Calculated properties

As2P5I3 [Cm] by PBE+D3(BJ) -> volume 26 Å³/atom
zirconium tetrachloride [P2/c] by PBE+D3(BJ) (remark: doubtful) -> mean electron effective mass 3.17 m_e
GaIn2As2Sb [P3m1] by r²SCAN -> density of states within about 0.2 eV of the Fermi level 0.049 states/eV per atom
Sb2ScAlO6 [Pmm2] by rev-vdW-DF2 (remark: doubtful) -> hole mass (harmonic mean over directions) 0.507 m_e
Mn2VSi2P10 [C2/c] by PBE -> formation energy -0.3 eV/atom
ordered Ge1.5Si1.5N4 [Pm], -2% equibiaxial strain in (010) by PBE+D3 -> mean electron effective mass 0.49 m_e
Zn2MgO3 [Cmc21], +1.5% equibiaxial strain in (001) by PBEsol (remark: doubtful: the differences between the cells may be largely numerical noise or rounding) -> mean electron effective mass 0.23 m_e
SnNiLu [Pnma] by PBE -> lattice constant a 6.964 Å, lattice constant b 4.403 Å, lattice constant c 7.627 Å; vs observed: c = 7.601 Å (polycrystal, Debye-Scherrer X-ray diffraction, on the paper's own axes)
ordered Cd0.8Mg0.2Se [I-4m2] by PBEsol+D3(BJ) -> elastic constant C13 50.23 GPa, elastic constant C33 64.30 GPa, elastic constant C44 20.60 GPa, Poisson's ratio (Hill average) 0.384, longitudinal speed of sound in a polycrystal 3.761 km/s, transverse speed of sound in a polycrystal 1.632 km/s
AlRu2Mo [Fm-3m], at 6 GPa by r²SCAN+rVV10 -> volume 14 Å³/atom
B2 iron rhodium [Pm-3m] by MACE-MPA-0 (machine-learned potential) -> bulk modulus 198 GPa
NbTa3Hf2N6 [P-6m2] by PBEsol -> formation energy -1.4 eV/atom
β-tungsten carbide by PET-MAD-S 1.6 (machine-learned potential) -> volume 10 Å³/atom; vs observed: WC (P-6m2): volume 10.38 Å³/atom (300 K, diffraction)
β-nickel diarsenide, +1.6% equibiaxial strain in (001) by rev-vdW-DF2 -> density of states within about 0.2 eV of the Fermi level 0.428 states/eV per atom, energy relative to the unstrained cell 5.082 meV/atom, mean in-plane stress, positive in tension 2.746 GPa
NaCl-type silver fluoride, +1% equibiaxial strain in (110), other strain components zero by MACE-MPA-0 (machine-learned potential) -> energy relative to the unstrained cell 1.196 meV/atom, mean in-plane stress, positive in tension 1.182 GPa
InGaNAs [P3m1] by optB88-vdW -> volume 20 Å³/atom
ZrLi2TeO6 [R3], -0.8% equibiaxial strain in (0001) by r²SCAN+D3(BJ)-ATM+SOC -> volume 11 Å³/atom; vs observed: unstrained ZrLi2TeO6 (R3): volume 10.70 Å³/atom (diffraction)
SnGeSi2O8 [P1] by PW91 -> volume 15 Å³/atom
magnesium plumbide [P-3m1] by r²SCAN (remark: doubtful) -> mean Fermi velocity 10.38 10⁵ m/s
TiHfLaKO6 [Pmm2], -1.2% equibiaxial strain in (100) by MACE-MPA-0 (machine-learned potential) -> volume 13 Å³/atom
AlCuNiMo [Pmmm], -1% equibiaxial strain in (001) by PBEsol -> longest distance from Cu to its first shell of neighbours 2.655 Å, strain normal to the (001) plane 1.266 %
InGaYN3 [Cm] by PET-OMAD-S (machine-learned potential) -> volume 15 Å³/atom
NaO4I [I41/a] by r²SCAN -> lowest optical phonon at the zone centre (negative if imaginary) 97.13 cm⁻¹
cubic strontium fluoride [Fm-3m] by PBE -> volume 17 Å³/atom; vs observed: volume 15.54 Å³/atom (diffraction)